DFT results

InGa2AlO6 (space group R3), Zn substituting for In, 1 in 4 / DFT (LDA) / largest single-site spin moment (m_max) 0.078 μB
w-boron nitride(11-20) surface (space group P63mc), 5.1 Å thick film / DFT (LDA) / average nearest-neighbor distance 1.454 angstrom / separation of the film's two opposite outermost atomic planes 3.684 angstrom / min. internuclear distance 1.407 angstrom
Cu3Sn(0001) surface (space group P63/mmc), 6.4 Å thick film / DFT-PBEsol / electronic density of states near the Fermi level (within about 0.2 eV) 0.388 states/eV per atom
titania (TiO2), (110) slab, thickness ≈ 10 Å, Se substituted for the outermost O / DFT-PBE / near-E_F spin polarization 31.65 % / largest single-site spin moment (m_max) 0.343 μB
ZnSiN2 (space group P3m1), C substituting for N (next to 1 Si), 1 in 18 / PBEsol+D3(BJ) (remark: doubtful: the moment doesn't fit the electron count, so bands are partly filled on this k-mesh) / total spin moment m_s of the cell 0.765 μB / largest single-site spin moment (m_max) 0.110 μB
LaAu (space group Cmcm), (010) surface, 17.0 Å film / DFT-PBE (remark: doubtful: it includes the strain energy of another functional's geometry) / γ_surf 0.90 J m-2
silicon-I(001) surface, slab thickness 5.4 Å, H-passivated / DFT (r2SCAN) / surface energy referenced to the bulk and molecular H2 0.510 J m-2
Li4H8O4I2BrCl (space group Pm) / DFT (r2SCAN) (remark: doubtful: it includes the strain energy of another functional's geometry) / formation energy -1.35 eV atom⁻¹
Hg2AsI (space group R3m) / DFT-PBEsol / a-axis lattice constant 4.499 angstrom / c 22.84 angstrom / density ρ 7.501 g/cm^3 / average nearest-neighbor distance 2.674 angstrom / min. internuclear distance 2.531 angstrom
carbon dioxide (CO2) (space group P3121), (0001) facet, 4.6 Å thick film / PBE+D3(BJ) / VBM depth below vacuum 9.25 eV
B2 CuPd / DFT (r2SCAN) (remark: doubtful: the cell and its end members may not have kept one structure) / ΔE_mix vs. Fm-3m Pd and Fm-3m Cu -134.9 meV/atom
MoSSe (space group P-3m1), free-standing 2D crystal, thickness of 2 layers / DFT (LDA) / EA 4.86 eV
beta′-CuZn(110) surface, 10.5 Å thick film / PET-OMAD-S (machine-learned potential) / γ_surf 1.34 J m-2
Ge2MoCrTe6 (space group R3), free-standing 2D crystal, thickness of 2 layers / DFT-PBE / electronic density of states near the Fermi level (within about 0.2 eV) 0.268 states/eV per atom / near-E_F spin polarization 0.32 % / largest single-site spin moment (m_max) 3.144 μB
YSc2AlN4 (space group P2/m) / HSE03 / computed electronic band gap 1.15 eV
alpha-tungsten diphosphide(100) surface, 11.1 Å thick film / DFT-PBE / E_vac − E_F 4.83 eV
tungsten telluride (WTe2) (space group R3m), free-standing 2D crystal, 1L / rVV10 / cleaving energy 0.44 J m-2
Ti2HfCN2 (space group Immm), bismuth-on-titanium substitution (BiTi), doped with 25% bismuth, biaxially strained by -0.8% in the ordered crystal's own (100) plane / revPBE / electronic density of states near the Fermi level (within about 0.4 eV) 0.335 states/eV per atom
diamond-cubic germanium (space group Fd-3m) / DFT (r2SCAN) / volume per atom 22.9 A^3/atom [measured: volume 22.63 Å³/atom (diffraction)]
Ca2Mg4AsBi3 (space group P3m1) / PBEsol0 / computed largest gap near E_F 1.645 eV / computed gap between the highest occupied and lowest unoccupied levels 1.645 eV
CoNiGeSi(010) surface (space group Pmn21), 10.7 Å thick film / AM05 / computed electronic band gap 0.00 eV
lanthanum dicarbide (LaC2), (001) slab, thickness ≈ 13 Å, I substituted for the outermost C / DFT-PBE / electronic density of states near the Fermi level (within about 0.2 eV) 0.306 states/eV per atom
ordered W0.5Mo0.5B2(11-20) surface (space group R3m), 4.5 Å thick film / DFT-PBE / computed electronic band gap 0.00 eV
KNaBaSnO4 (space group P-1) / PBE+D3(BJ) / E_mix (ref. K2BaSnO4 and Na2BaSnO4, both C2/m) 16.80 meV/atom